Task: estimate the r2SCAN result for FeGe2 (#123) (antiferromagnetic order between adjacent (001) planes).
Answer: largest single-site spin moment (m_max) 1.687 μB and E − E_FM (reference started ferromagnetic) 11.24 meV per Fe atom
Measurements on FeGe2 (tetragonal Al2Cu type, I4/mcm) find an ordered moment of 1.2 μB (for Fe).

Q: What does MS2 give for SrCaFeN2 (#12)?
A: The largest single-site spin moment (m_max) is 2.662 μB.

Task: estimate the PBEsol result for MgMn2SiO6 (#146) (remark: not the ground state).
Answer: largest single-site spin moment (m_max) 4.237 μB

Task: estimate the r2SCAN result for Na3CrO4 (#121).
Answer: largest single-site spin moment (m_max) 0.957 μB

Task: estimate the r2SCAN-L result for C4H12F2CuN20 (P4nc).
Answer: largest single-site spin moment (m_max) 0.653 μB

Task: estimate the LDA result for NiAl2S4 (C2/m).
Answer: largest single-site spin moment (m_max) 0.724 μB

Q: What does WC give for LiMnAu2 (#225) (tetrahedral magnetic structure)?
A: The largest single-site spin moment (m_max) is 3.856 μB.

Q: What does PBEsol give for Mg2Mn2S3Se (#8)?
A: The largest single-site spin moment (m_max) is 4.082 μB.

Q: What does LDA give for MnB (Cmcm) (remark: doubtful: the pseudopotential, basis or grid may have caused an error)?
A: The largest single-site spin moment (m_max) is 1.877 μB.

Q: What does PBEsol+D3 give for CuF3 (#12)?
A: The largest single-site spin moment (m_max) is 1.061 μB.

Task: estimate the r2SCAN result for Sr2CoGe2O7 (#113).
Answer: largest single-site spin moment (m_max) 2.650 μB
In the lab, Sr2CoGe2O7 (P-421m) shows an ordered moment of 2.81 μB (for Co, 2.5 K, neutron powder diffraction).

Q: What does HISS give for GdO2 (#12)?
A: The largest single-site spin moment (m_max) is 6.927 μB.

Task: estimate the LAK result for AcMnTeO6 (#162) (remark: not the ground state).
Answer: largest single-site spin moment (m_max) 2.991 μB

Task: estimate the HSE12s result for Cs2CuNiCl6 (#164).
Answer: largest single-site spin moment (m_max) 1.730 μB

Q: What does HSE06 give for TiVO4 (#119) ((001) in-plane biaxial strain of +1.5%)?
A: The largest single-site spin moment (m_max) is 1.103 μB.

Task: estimate the PBEsol result for Sr2MnWO6 (#14) ((100) in-plane biaxial strain of +1.6%) (remark: not the ground state).
Answer: largest single-site spin moment (m_max) 4.171 μB, strain energy per atom 4.461 meV per atom and mean in-plane stress (negative in compression) 3.540 GPa
Measurements on unstrained Sr2MnWO6 (P21/c) find an ordered moment of 4.54 μB (for Mn, 2.4 K, neutron powder diffraction).

Q: What does r2SCAN give for TaMnIr2 (#123) (FM configuration)?
A: The largest single-site spin moment (m_max) is 3.433 μB.

Task: estimate the mTASK result for NdHI2 (#160) (remark: not the ground state).
Answer: largest single-site spin moment (m_max) 2.923 μB

Q: What does LAK give for MnPtO4 (#12)?
A: The largest single-site spin moment (m_max) is 3.002 μB.

Task: estimate the MVS result for BaCaRuInO6 (F-43m) (remark: not the ground state).
Answer: largest single-site spin moment (m_max) 2.109 μB

Task: estimate the PBEsol result for WIr2Co (#139) (up-down-up-down spin configuration) (remark: doubtful).
Answer: largest single-site spin moment (m_max) 0.001 μB and ΔE with respect to the parallel-spin start 43.77 meV per Co atom

Task: estimate the HSEsol result for CrAs2Se6 (#146) ((0001) in-plane biaxial strain of +0.8%).
Answer: largest single-site spin moment (m_max) 3.015 μB

Q: What does LDA give for SrAg2IrF8 (#10) (remark: doubtful: the smearing may have much effect on the result)?
A: The largest single-site spin moment (m_max) is 0.000 μB.

Q: What does WC give for rhombohedral BiFeO3 (#161) ((11-20) in-plane biaxial strain of +2%)?
A: The largest single-site spin moment (m_max) is 3.492 μB.
In experiments on unstrained BiFeO3 (rhombohedrally distorted perovskite, R3c), the ordered moment is 4.11 μB (single crystal, for Fe).

Q: What does PBEsol give for MoRuIrO6 (#164) (at 4 GPa) (remark: doubtful: differences from other cells or methods may come from unequal k-meshes, smearings or other settings)?
A: The largest single-site spin moment (m_max) is 1.122 μB.

Q: What does HLE16 give for BaCdMnO4 (Fmm2)?
A: The largest single-site spin moment (m_max) is 3.374 μB.

Task: estimate the r2SCAN result for MgNiSn2O6 (#146) (antiferromagnetic order between adjacent (0001) planes).
Answer: largest single-site spin moment (m_max) 1.691 μB and energy with respect to the ferromagnetically initialized state -2.08 meV per Ni atom

Q: What does r2SCAN give for CaCuCl4 (#140)?
A: The largest single-site spin moment (m_max) is 0.553 μB.

Task: estimate the PBEsol result for FeSbO4 (#109) ((001) in-plane biaxial strain of -2.4%) (remark: doubtful: the result may have an error that comes from the set-up or the analysis).
Answer: largest single-site spin moment (m_max) 3.544 μB

Q: What does PBE+U give for MgV2F12 (#122)?
A: The largest single-site spin moment (m_max) is 0.000 μB.

Task: estimate the r2SCAN result for Rb2NaFeBr6 (#71) (UUD spin structure).
Answer: largest single-site spin moment (m_max) 3.924 μB and total energy with respect to the ferromagnetically initialised state -12.68 meV per Fe atom

Q: What does r2SCAN give for Rb2CoF4 (#139) (spin-polarized, FM)?
A: The largest single-site spin moment (m_max) is 2.749 μB.